Compound, Space group, System, experiment, Functional, Remark, Result
CdAl₂S₄ (cadmium thioaluminate), No. 141, "Se_S center, 1 out of 16", "undoped CdAl2S4 (tetragonal, I-4): band gap 4.2 eV (approximate)", RPBE+D3, -, calculated widest gap near the Fermi level 2.468 eV; calculated gap between filled and empty levels 2.468 eV
MgPb₂O₃, No. 99, -, -, rev-vdW-DF2, -, calculated widest gap near the Fermi level 1.879 eV; calculated gap between filled and empty levels 1.879 eV
Mn₂TiSnO₆, No. 146, -, -, HSE06 hybrid DFT, -, calculated widest gap near the Fermi level 2.826 eV; calculated gap between filled and empty levels 2.826 eV; largest spin moment on one atom 4.237 μB
ordered MgTe₀.₂₅Se₀.₇₅, No. 160, "v_Se× center (site 1 of 3), (0001) biaxial strain ε = -3% (indexed on the ordered crystal's axes), 32 atoms per cell", -, HSE06 hybrid DFT, -, calculated widest gap near the Fermi level 1.873 eV; calculated gap between filled and empty levels 1.873 eV
ThOSe, P4/nmm, "As substituting for Se, 1 in 8", "undoped ThOSe (P4/nmm): band gap 1.65 eV (single crystal, single-crystal optical absorption)", r2SCAN meta-GGA, -, calculated widest gap near the Fermi level 0.574 eV; calculated gap between filled and empty levels 0.000 eV
GaSb (gallium antimonide), -, "Al_Ga center, 1 out of 27", undoped GaSb (F-43m): band gap 0.67 eV, r2SCANh, -, calculated widest gap near the Fermi level 0.699 eV; calculated gap between filled and empty levels 0.699 eV
BaSr₂Ti₃O₉, No. 164, -, -, DFT (PBEsol), -, calculated widest gap near the Fermi level 1.746 eV; calculated gap between filled and empty levels 1.746 eV
CsK2RbI2Br2, I-4m2, "neutral Cs-on-K antisite (next to 2 Br and 4 I), 32-atom cell", -, DFT (PBEsol), -, calculated widest gap near the Fermi level 3.929 eV; calculated gap between filled and empty levels 3.929 eV
wurtzite H₄NF, -, "C_N center, 1 out of 6", -, PBE0@PBE, -, calculated widest gap near the Fermi level 4.508 eV; calculated gap between filled and empty levels 4.508 eV; net spin moment of the cell 1 μB; largest spin moment on one atom 0.262 μB
SnSi₂Ge₃, No. 8, "(001) biaxial strain, ε_∥ = +2.4%", -, LAK, -, calculated widest gap near the Fermi level 0.620 eV; calculated gap between filled and empty levels 0.620 eV
CuAu-ordered GaP₀.₅As₀.₅, -, "(001) biaxial strain, ε_∥ = +1%", "unstrained GaP0.5As0.5 (alloy, F-43m): band gap 2.0 eV (300 K)", HSE06@PBE, -, calculated widest gap near the Fermi level 1.431 eV; calculated gap between filled and empty levels 1.431 eV
YSc₂InN₄, No. 160, -, -, PBE0+D3(BJ), -, calculated widest gap near the Fermi level 2.483 eV; calculated gap between filled and empty levels 2.483 eV
BeZnS₂, No. 156, "Be_Zn× center, biaxial ε_∥ = -3% on (0001), 36 atoms/cell", -, HSE06 hybrid DFT, -, calculated widest gap near the Fermi level 4.213 eV; calculated gap between filled and empty levels 4.213 eV
Mo₂SSe₂Te, No. 156, "Te_Se× center (site 1 of 2), 24-site supercell", -, PBE0, -, calculated widest gap near the Fermi level 1.637 eV; calculated gap between filled and empty levels 1.637 eV
Cu₂ZnGeSe₄ (copper zinc germanium selenide), No. 82, -, "band gap 1.38 eV (powder, diffuse reflectance)", HSEsol, -, calculated widest gap near the Fermi level 0.968 eV; calculated gap between filled and empty levels 0.968 eV
Hf₂SnSiO₈, No. 119, "Ga_Si center, 1 out of 4", -, DFT (PBEsol), "doubtful: the moment doesn't fit the electron count, so bands are partly filled on this k-mesh", calculated widest gap near the Fermi level 3.297 eV; calculated gap between filled and empty levels 0.000 eV